Computed values

Compound	Space group	System	Theory	Remark	Result	experiment
ordered Ba₀.₅Sr₀.₅Au₅	P6/mmm	-	DFT (PBEsol)	-	density of states within about 0.4 eV of the Fermi level 0.371 states/eV per atom	-
NiCu₅	C2/m	(100) surface, thickness t = 4.1 Å	optB88-vdW	-	work function 5.13 eV	-
β-Si₃N₄	-	(0001) surface, thickness t = 7.3 Å	HSE06@PBE	-	electron affinity 3.34 eV	Si3N4 (amorphous): electron affinity = 2.1 eV
2H-AlP	-	neutral Fᵢ center, cell size N_atoms = 36	DFT (LDA)	-	calculated widest gap near the Fermi level 1.862 eV; calculated gap between filled and empty levels 0.000 eV	undoped AlP (F-43m): band gap = 2.5 eV (4 K, excitonic edge of the indirect gap)
AgAlTe2	P3m1	-	PET-MAD-S 1.6 (machine-learned potential)	-	lowest optical phonon at the zone centre (negative if imaginary) 31.62 cm⁻¹	-
In6AlGaTe7S	Cm	-	hybrid DFT (HSE06)	-	calculated band gap 0.39 eV	-
In₂ScGaO₆	R3	-	DFT (r2SCAN)	-	calculated widest gap near the Fermi level 3.076 eV; calculated gap between filled and empty levels 3.076 eV	-
ordered Ta₀.₂₅Nb₀.₇₅O₂	Cmmm	-	DFT (PBEsol)	-	density of states within about 0.4 eV of the Fermi level 0.474 states/eV per atom	-
zinc-blende SnC	F4̄3m	(110) surface, H-capped slab of thickness 9.0 Å	DFT (r2SCAN)	-	distance between the film's outermost nuclei other than H 7.128 Å; shortest distance between two atoms other than H 2.164 Å	-
alpha-Bi2Pd	C2/m	(010) surface, 6.4 Å film	SevenNet-l3i5 (machine-learned potential)	-	surface energy 0.45 J/m2	-
ordered CuSe₀.₅Te₀.₅	Pmm2	neutral Seᵢ center, cell size N_atoms = 32	PBE+D3(BJ)	-	density of states within about 0.4 eV of the Fermi level 0.342 states/eV per atom	-
ordered CdSe₀.₅S₀.₅	P4̄m2	neutral S_Se center (site 1 of 2), cell size N_atoms = 24	DFT (PBEsol)	-	mean outward shift of the defect site's first shell of neighbours -0.084 Å; largest shift of a host atom 0.090 Å	-
Nb2Mo2Se3S3	Pm	-	WC	doubtful: it includes the strain energy of another functional's geometry	energy of mixing from NbMoSe3 and NbMoS3 in the P21/m structure 12.85 meV/atom	-
LaLuAl₂O₆	Imm2	-	DFT (PBEsol)	-	mean distance from Lu to its 12 nearest neighbours 2.649 Å	-
ordered CdS₀.₇₅Se₀.₂₅	P3m1	neutral Se_S center (site 2 of 3), cell size N_atoms = 32	DFT (PBEsol)	-	mean outward shift of the defect site's first shell of neighbours 0.079 Å; largest shift of a host atom 0.104 Å	-
ordered Na₅InSe₃.₅S₀.₅	Pm	-	DFT (PBEsol)	-	formation energy -0.97 eV/atom	-
wolframite-type ScTaO4	P2/c	(001) surface, 5.1 Å film	HSE03	-	calculated band gap 4.15 eV	-
Mg	R3̄m	(0001) surface, thickness t = 5.2 Å	DFT (PBEsol)	-	surface energy 0.67 J/m2	Mg (P63/mmc): mean surface energy = 0.79 J/m²
Ni₃Pd	-	(111) film, ~8 Å thick, outermost Ni replaced by Au	DFT (r2SCAN)	doubtful	net magnetic moment 0.33 μB/atom	-
In₂CTe	R3m	(112̄0) surface, thickness t = 3.9 Å	DFT (LDA)	doubtful: it includes the strain energy of another functional's geometry	surface energy 0.56 J/m2	-
Pd	Fm-3m	(111) surface, 13.4 Å film	r²SCAN+SOC	-	work function 5.24 eV	work function = 5.67 eV ((111) face, from a review of measurements)
KF	Fm-3m	(110) surface, 7.5 Å film	HSE06@PBE	-	ionization energy 7.43 eV	KF (Fm-3m): ionisation energy = 10.44 eV (photoelectric threshold)
WC-type TaAs	-	C_As center, 25% C-doped, under +1.5% (0001) epitaxial strain	PW91	-	density of states within about 0.4 eV of the Fermi level 0.458 states/eV per atom	-
SnCd₂Se₂Te	P3m1	As_Se center (next to 3 Cd and 3 Sn), 1 out of 8	PET-OMat-S (machine-learned potential)	-	substitution energy 1.03 eV	-
MoC	-	(11-20) film, ~7 Å thick, outermost C replaced by P	DFT (PBEsol)	-	mean distance to the nearest neighbour 2.205 Å; height between the outermost atoms 6.568 Å; distance from a replaced site to the nearest atom of the rest of the film 2.440 Å	-
CdSiSeTe₂	R3m	-	DFT (LDA)	-	formation energy -0.10 eV/atom	-
WO₃	Im3̄	Mo_W center, 1 out of 8	DFT (PBE)	-	lattice constant a 7.661 Å; mean distance from the doped site to its 6 nearest neighbours 1.912 Å; change in volume per atom -0.272 %	-
D019 WIr₃	-	-	optB88-vdW	-	density of states within about 0.4 eV of the Fermi level 0.582 states/eV per atom	-
β-LiAl	Fd3̄m	(110) surface, thickness t = 4.5 Å	DFT (r2SCAN)	-	work function 3.66 eV	-
Cd2ZnS2Se	Imm2	(100) surface, 8.1 Å film	PBE+D3(BJ)	doubtful: it includes the strain energy of another functional's geometry	surface energy 0.54 J/m2	-
beta-PbO	-	sheet, 2 layers thick	PBE+D3(BJ)	doubtful	hole mass (harmonic mean over directions) 2.010 m_e	-
ordered Mg₀.₅Zn₀.₅O	Pmn2₁	(100) surface, thickness t = 6.5 Å	HSE06@PBE	-	electron affinity 3.25 eV	-